Sr2La2As3 (R-3m), (0001) surface by r2SCAN+rVV10 -> work function 2.98 eV
tetragonal PdSe(1 1 0) (#84) by r²SCAN -> work function 5.47 eV
tetragonal Ti2FeCo3GaGe(1 1 4) (#129) by r²SCAN -> work function 4.43 eV
hexagonal TiWC2(10-12) (#194) by r²SCAN -> work function 4.08 eV
hexagonal W5N6(11-22) (#193) by r2SCAN+rVV10 -> work function 4.54 eV
hexagonal Zr5AgIn3(0001) (#193) by r²SCAN -> work function 3.58 eV
hexagonal AlW3N6(11-22) (#193) by r²SCAN -> work function 5.86 eV
trigonal Nb2Re(01-12) (#164) by r²SCAN -> work function 4.03 eV
rhombohedral Y6Pt7Ag(41-50) (#148) by r²SCAN -> work function 3.38 eV
1T-VSe2(0 0 1) by r2SCAN+rVV10 -> work function 5.42 eV; vs measured: VSe2 (P-3m1): work function = 5 eV (film, 1 layer, 300 K, synchrotron photoemission)
trigonal Ba13Au14Sb14(01-11) (#147) by r²SCAN -> work function 3.76 eV
trigonal Hf8N(02-21) (#164) by r²SCAN -> work function 3.87 eV
hexagonal TbNi4B(11-22) (#191), spin-unpolarized by r²SCAN -> work function 4.00 eV
Ca3Sc2Hf5N10 (C2/m), (100) surface by r²SCAN -> work function 1.52 eV
C54 TiGe2 (Fddd), (001) surface by DFT-LDA -> work function 4.29 eV
orthorhombic Ti2BO(0 1 0) (#63) by r²SCAN -> work function 2.09 eV
tetragonal CsPd2As2(0 0 1) (#139) by r²SCAN -> work function 0.92 eV
orthorhombic SrIrGa4(0 0 1) (#51) by r²SCAN -> work function 2.91 eV
tetragonal WSi2(0 0 1) (#139) by r²SCAN -> work function 4.60 eV; vs measured: WSi2 (I4/mmm): work function = 4.7 eV (300 K)
Ba2PtScO3 (P4/nmm), (201) surface by r²SCAN -> work function 1.82 eV
orthorhombic Ti2Pd2Pt(1 0 0) (#63) by r²SCAN -> work function 4.75 eV
Ti2CuAuSi2 (P-4m2), (111) surface by r²SCAN -> work function 4.80 eV
orthorhombic Ho2Ni2Pb(0 6 1) (#65), spin-unpolarized by r²SCAN -> work function 3.76 eV
rhombohedral Ta2WC3(01-12) (#166) by r²SCAN -> work function 3.88 eV